DFT results

[DFT (PBE)] Mg3Cd4S2Se5 in R3m: electron effective mass m* = 0.13 m₀
[DFT (PBEsol)] beryllium selenide in P4_2/mnm: electron effective mass m* = 0.46 m₀
[r2SCAN+rVV10] 51R-silicon carbide in R3m, +0.75% strain applied along the [0001] axis: electron effective mass m* = 0.47 m₀ [experiment: unstrained SiC (α, wurtzite, P63mc): electron mass 0.6 m_e]
[DFT (PBE)] NaCl-type gallium nitride, -0.8% strain applied along the [111] axis: electron effective mass m* = 0.22 m₀ [experiment: unstrained GaN (P63mc): electron mass 0.22 m_e (300 K, experimental literature value)]
[r2SCAN+D3(BJ)] Cd2I3Cl in R-3m: electron effective mass m* = 0.44 m₀
[DFT (r2SCAN)] B4N3P in Pmm2: electron effective mass m* = 0.60 m₀
[DFT (PBEsol)] In3AlB2N6 in Cm: electron effective mass m* = 0.21 m₀
[mBJ] Mo4S5Se3 in Cm, -3.6% (100) biaxial strain (remark: doubtful): electron effective mass m* = 0.49 m₀